DFT results

Measurements on unstrained SnO2 (tetragonal, P42/mnm) find a band gap of 3.6 eV.
Q: What does GW (G0W0 from PBEsol) give for rutile tin dioxide ([110]–[001] shear strain: +1.5%)?
A: The computed band gap is 2.68 eV.

In the lab, unstrained SiO2 (amorphous, fused silica) shows a band gap of 8.9 eV.
Q: What does GW (G0W0 from r²SCAN) give for coesite (silica) [C2/c, no. 15] (ε_biax = +1.6% in the (010) plane, all other strains zero)?
A: The computed band gap is 8.78 eV.

Experiment gives unstrained In2S3 (I41/amd) a band gap of 2.12 eV (powder, optical characterisation).
Q: What does LMBJ give for ε-indium sulfide (uniaxial strain ∥ [0001]: -0.75%)?
A: The computed band gap is 1.81 eV.

Q: What does HSE give for Al4Pd3AgBa2 [P-4m2, no. 115]?
A: The computed band gap is 0.00 eV.

Q: What does HSE give for Ga4B3N7 [R3m, no. 160]?
A: The computed band gap is 4.05 eV.

Task: estimate the HSE06+D3(BJ) result for Zr3Se2Te4 [P-3m1, no. 164] (under biaxial strain of -0.75% in the (0001) plane).
Answer: computed band gap 0.00 eV

Task: estimate the HSE result for Pb3Ge7 [I-4m2, no. 119] (fixed Sn3Ge7 cell).
Answer: computed band gap 0.00 eV

Task: estimate the PBEsol+DMFT result for Co2Ta [Cmcm, no. 63].
Answer: computed band gap 0.00 eV

Experiment gives unstrained Ni2SrP2 (phase not stated) a band gap of 0 eV (a metal, no gap).
Task: estimate the HSE result for Ni2SrP2 [I4/mmm, no. 139] (ε_biax = +2.4% in the (110) plane, all other strains zero).
Answer: computed band gap 0.00 eV

Q: What does LDA give for Sn4NiPd [P4/mmm, no. 123] (+2.25% strain along the [001] axis, no transverse cell relaxation)?
A: The computed band gap is 0.00 eV.

Task: estimate the GLLB-SC result for ScNaS2 [R-3m, no. 166].
Answer: computed band gap 3.30 eV

Task: estimate the HSE result for RaSiCl6 [R-3, no. 148].
Answer: computed band gap 4.54 eV

Q: What does r²SCANh give for PbCaSr [Pnma, no. 62] ([010]–[001] shear strain: +2.4%)?
A: The computed band gap is 0.93 eV.

As measured, unstrained PtCo (phase not stated) has a band gap of 0 eV (metallic, no gap).
Q: What does HSE03 give for L10 PtCo (under biaxial strain of -1.5% in the (001) plane)?
A: The computed band gap is 0.00 eV.

Q: What does HSE give for Al2Ga2NAs3 [P-4m2, no. 115] (ε_biax = +2.25% in the (001) plane, all other strains zero)?
A: The computed band gap is 1.17 eV.

Task: estimate the LDA result for Zn3Pb3SeTe5 [P2/m, no. 10].
Answer: computed band gap 0.00 eV

Q: What does evGW0@r²SCAN give for In3ScC3 [P6_3/mmc, no. 194]?
A: The computed band gap is 0.88 eV.

Task: estimate the HSE result for Cu2CdGeTe4 [I-42m] (+2.4% biaxial strain in the (001) plane, other dimensions held).
Answer: computed band gap 0.59 eV

Task: estimate the LDA result for GaCu2Ni3 [Cmmm, no. 65] (uniaxial strain ∥ [001]: +3%).
Answer: computed band gap 0.00 eV

Q: What does DSH give for AgBaNaGeS4 [I-4, no. 82]?
A: The computed band gap is 3.35 eV.

Task: estimate the HSE result for Sn2W2S5Se3 [P3m1, no. 156].
Answer: computed band gap 0.00 eV

Task: estimate the HSE result for TiCr5Ga2 [P-4m2] (+1.5% uniaxial strain along [100]).
Answer: computed band gap 0.00 eV

Task: estimate the r²SCAN+rVV10 result for C7H5Br2NO2 [P-1, no. 2] (-3% strain along the [001] axis, no transverse cell relaxation).
Answer: computed band gap 2.85 eV

Task: estimate the B3LYP result for CuAsSeTe [R-3m, no. 166].
Answer: computed band gap 1.04 eV

Task: estimate the HSE result for Pd2AuTe6 [P-31m] (+1.2% biaxial strain in the (0001) plane).
Answer: computed band gap 0.00 eV

In experiments on unstrained YN (Fm-3m), the band gap is 1.5 eV.
Task: estimate the HSE result for rock-salt yttrium nitride (+1.5% strain along the [001] axis, no transverse cell relaxation).
Answer: computed band gap 1.08 eV

Q: What does GGA-PBEsol give for Pt3FeNi4 [Pmm2]?
A: The computed band gap is 0.00 eV.

Task: estimate the GGA-PBEsol result for CuZrF6 [R-3].
Answer: computed band gap 0.00 eV

Task: estimate the PBEsol+SOC result for HfClI3 [P6_3mc, no. 186].
Answer: computed band gap 2.93 eV

Q: What does HSE give for MgHg2ZnTe4 [Pmm2] (-2% uniaxial strain along [001])?
A: The computed band gap is 1.16 eV.

Q: What does PBEsol+SOC give for TlU2Se6 [Immm, no. 71] (under biaxial strain of +2.4% in the (001) plane)?
A: The computed band gap is 0.00 eV.

Q: What does PBEsol+DMFT give for vanadium digermanide [Fddd, no. 70]?
A: The computed band gap is 0.00 eV.